First-principles data

Q: What does HSE06 give for PRbSn in R3m?
A: The calculated band gap E_g is 1.44 eV.

Task: estimate the r2SCAN+D3(BJ)-ATM result for 8H-SiC in P63mc (+3% uniaxial strain along [1-100], other dimensions held) (remark: without LO-TO splitting).
Answer: highest Γ-point phonon frequency 954 cm^-1
Measurements on unstrained SiC (3-layer polytype, F-43m) find a highest zone-centre phonon of 795 cm⁻¹ (Raman).

Q: What does PBEsol+D3(BJ) give for AgCl3Na2 in Immm (+1% equibiaxial strain in (001))?
A: The energy difference ΔE with respect to the unstrained lattice is 0.595 meV/atom and the average in-plane stress (σ_xx + σ_yy)/2 (tensile > 0) is 0.566 GPa.

Q: What does r2SCAN+D3(BJ)-ATM give for Ca4Ga5InSi2 in Imm2?
A: The calculated band gap E_g is 0.00 eV.

Task: estimate the CHGNet 0.3.0 (machine-learned potential) result for C3GeSi3Sn5 in Cm (-1% equibiaxial strain in (010)) (remark: without LO-TO splitting).
Answer: highest Γ-point phonon frequency 561 cm^-1

Task: estimate the PET-OMAD-S (machine-learned potential) result for WIr5Al4 in P4/mmm.
Answer: cell volume per atom 13.6 Å³ per atom

Task: estimate the HSE06 result for Ga7N3Sb4 in R3.
Answer: cell volume per atom 19.5 Å³ per atom

Task: estimate the LMBJ result for NbRb3SeTe3 in R3m (+2.4% biaxial strain in (0001), no Poisson relaxation).
Answer: calculated minimum direct energy gap 1.708 eV

Task: estimate the HSE06 result for BaGa3La2 in P4/mmm.
Answer: calculated band gap E_g 0.00 eV

Task: estimate the PBEsol result for Mg5Sr in P6/mmm.
Answer: compression modulus 31 GPa

Task: estimate the r2SCAN result for In4GaPSb4 in R3m.
Answer: lowest q = 0 optical phonon frequency ν_opt (minus sign if imaginary) 27.99 cm^-1

Task: estimate the r2SCAN result for CuIn2 in Fm-3m.
Answer: ρ(300 K) 4.9 μΩ cm

Task: estimate the PBEsol result for chalcopyrite cadmium silicon arsenide in I-42d (+1% equibiaxial strain in (100)).
Answer: cell volume per atom 23.9 Å³ per atom

Task: estimate the BEEF-vdW result for RuTa5 in Cmmm.
Answer: electronic density of states near the Fermi level (within about 0.2 eV) 0.840 states/eV per atom

Q: What does r2SCAN give for As3Cd4Cs2K2P in Cm?
A: The P–neighbour distance averaged over the 3 closest atoms is 2.571 Å and the As–neighbour distance averaged over the 3 closest atoms is 2.625 Å.

Task: estimate the r2SCAN+D3(BJ)-ATM result for Ag2CdO4 in I4_1/a.
Answer: calculated minimum direct energy gap 1.134 eV

Task: estimate the PBEsol result for Ge3O8Sn in Cmmm.
Answer: cell volume per atom 10.1 Å³ per atom

Task: estimate the PBEsol result for L10 IrTa (remark: without LO-TO splitting).
Answer: highest Γ-point phonon frequency 179 cm^-1

Task: estimate the HSE06 result for Ba2SnS4 in Ama2.
Answer: calculated band gap E_g 3.59 eV

Task: estimate the r2SCAN result for AlAsInSb in Pmm2.
Answer: a 4.305 Å, b-axis length 4.352 Å, c 6.136 Å, calculated density 4.889 g/cm³, mean distance to the closest neighbouring atom 2.590 Å and smallest first-neighbour distance of arsenic 2.519 Å

Task: estimate the HSE06 result for NaN3 in I4/mcm.
Answer: calculated band gap E_g 4.99 eV

Task: estimate the r2SCAN result for CsO3RbSn2 in R-3m (-0.8% equibiaxial strain in (10-10)) (remark: without LO-TO splitting).
Answer: highest Γ-point phonon frequency 698 cm^-1

Task: estimate the PBEsol result for MgMoO4 in Cmcm.
Answer: compression modulus 62 GPa

Task: estimate the r2SCAN result for La4O4Se3 in Amm2 (-1.6% equibiaxial strain in (010)).
Answer: energy difference ΔE with respect to the unstrained lattice 5.029 meV/atom and average in-plane stress (σ_xx + σ_yy)/2 (tensile > 0) -2.429 GPa

Q: What does PET-OMAD-S (machine-learned potential) give for CsAgAsCl6 in C2?
A: The cell volume per atom is 32.5 Å³ per atom.

Q: What does r2SCAN+D3(BJ)-ATM give for NbO6ScSr2 in Fm-3m?
A: The formation energy is -3.45 eV atom⁻¹.

Q: What does r2SCAN give for N5Nb4 in I4/m (-1.6% equibiaxial strain in (001)) (remark: without LO-TO splitting)?
A: The highest Γ-point phonon frequency is 692 cm^-1.

Q: What does LDA give for RbFeS2 in C2/c?
A: The calculated band gap E_g is 0.39 eV.

Task: estimate the r2SCAN result for HfZrRu2As2 in P-4m2.
Answer: lowest q = 0 optical phonon frequency ν_opt (minus sign if imaginary) 76.92 cm^-1

Q: What does r2SCAN give for Nb2Pd in I4/mcm (-1.6% equibiaxial strain in (001)) (remark: without LO-TO splitting)?
A: The highest Γ-point phonon frequency is 291 cm^-1.

Task: estimate the r2SCAN+rVV10 result for Ca2CoNiP4Pt2 in C222.
Answer: magnetic moment 0.18 μB/atom

Task: estimate the LDA result for CuInMgS4Zn in I-4.
Answer: hole conductivity effective mass (directional harmonic mean) 0.403 m_0, G_Hill 26.81 GPa, Young's modulus (Voigt–Reuss–Hill average) 72.17 GPa, highest zone-center phonon frequency of the computed cell 361.1 cm^-1, ΔH_mix relative to Mg2CuInS4 (I-42m) and Zn2CuInS4 (I-42m) 0.798 meV/atom and Hill-averaged Poisson ratio 0.346